Calculated properties

Within r2SCAN, KTP-type rubidium titanyl phosphate is found to have a mean atomic volume of 14 A^3/atom. In the lab, it shows a volume of 14.00 Å³/atom (diffraction). BaAg2TiS4 [I222] was studied in HSE06, where its theoretical smallest direct band-gap energy Eg,dir equals 1.26 eV and its theoretical band gap with SOC equals 1.26 eV. CaC2 [C2/m] was studied in r2SCAN, where its conduction-band effective mass equals 0.46 m₀. SrMgNiGe2 [No. 119] was studied in r2SCAN, where its Mg quadrupolar coupling constant CQ (absolute value) equals 0.946 MHz, its highest ν_NQR(Mg) equals 0.284 MHz, its zz component of the Ni electric-field-gradient tensor in its principal axis system equals 1.69 ×10²¹ V/m², its Ni quadrupolar asymmetry parameter ηQ equals 0.00, its Ni quadrupolar coupling constant CQ (absolute value) equals 6.63 MHz and its highest ν_NQR(Ni) equals 3.31 MHz. Within r2SCAN, La3Ga11 [Immm] is found to have a ρλ figure of merit along the worst transport axis of 23.0 ×10⁻¹⁶ Ω m². C11H16O6 [P21] was studied in r²SCAN+rVV10 shifted to the HSE06 gap, where its real part of the refractive index at 589 nm with the electric field 22° off the a axis equals 1.54, its index of refraction at 589 nm for light polarized 28° from the c-axis equals 1.57 and its index of refraction for b-polarized light (589 nm) equals 1.64. Cd2OS [No. 156] was studied in r2SCAN, where its elastic modulus c11 equals 98.3 GPa, its elastic modulus c12 equals 61.7 GPa, its elastic modulus c13 equals 59.5 GPa, its elastic modulus c33 equals 119 GPa, its elastic modulus c44 equals 9.8 GPa and its elastic modulus c14 equals -3.8 GPa. Within r2SCAN, SmB2C2 [P4/mbm] is found to have an ε″ (interband, 3 eV) of 4.7 and an ε″ (interband, 5 eV) of 4.8. Y4Rh7As6 [Im-3m] was studied in r2SCAN, where its 450 nm reflectance equals 41 %, its 550 nm reflectance equals 52 %, its 633 nm reflectance equals 52 % and its 650 nm reflectance equals 51 %. Within r²SCAN+U, K4LiPu3O8 [No. 12] is found to have a mean atomic volume of 16 A^3/atom. BaCaAu2In2 [P-3m1] was studied in r2SCAN, where its real part of the dielectric function at 633 nm equals -4.2 and its imaginary part of the dielectric function at 633 nm equals 18. CsLiGaI3 [No. 11] was studied in r²SCAN+rVV10, where its energy above hull (E_hull) equals 96 meV atom⁻¹, its atomisation energy per atom equals 2.75 eV atom⁻¹, its mass per unit volume equals 3.98 g/cc and its formation energy with SOC equals -1.106 eV atom⁻¹.